DFT results

Experiment gives unstrained GeS2 (amorphous, glass) an optical gap of 3.2 eV (approximate). According to HSE06+D3, GeS2 (P42/nmc) (+3% uniaxial strain along [001]) has a theoretical electronic band gap of 2.41 eV. According to r2SCAN-L, Hf₂ZrCo (Cmc2₁) has a theoretical electronic band gap of 0.00 eV. According to HSE06 hybrid DFT, Zr₂PbB (R3̄m) (on the lattice of Zr2GaB) has a theoretical electronic band gap of 0.00 eV. According to HSE06 hybrid DFT, NbW₂Pt₂Al₄ (C222) (at 8 GPa) has a theoretical electronic band gap of 0.00 eV. According to r2SCAN meta-GGA, LaTlSeTe (P-6m2) has a theoretical electronic band gap of 1.69 eV. Experimentally, MoSSe (P3m1) has an optical gap of 1.68 eV (film, 1 layer, photoluminescence). At the HSE06 hybrid DFT level, MoSSe (Pm) shows a theoretical electronic band gap of 1.24 eV. According to r2SCAN meta-GGA, Hf₃Co₄Al (R3̄m) (on the lattice of Hf3Ru4Al) has a theoretical electronic band gap of 0.00 eV. At the GW (G0W0 from PBE) level, HfSnSe₄ (P3̄m1) (+2% biaxial strain in the (0001) plane) shows a theoretical electronic band gap of 1.02 eV. According to HSE06 hybrid DFT, Cd2SSe (R-3m) (+4.5% shear strain between [1-100] and [11-20]) has a theoretical electronic band gap of 0.46 eV. At the RS-DDH level, C₂₀H₁₂F₂N₄O₄ (C2/c) (+1.5% biaxial strain in the (100) plane) shows a theoretical electronic band gap of 3.70 eV. According to HSE12, Cu₂In₃Sb₂ (C2/m) has a theoretical electronic band gap of 0.00 eV. At the DFT (PBEsol) level, MnPt₄Ni₄ (I4/mmm) shows a theoretical electronic band gap of 0.00 eV.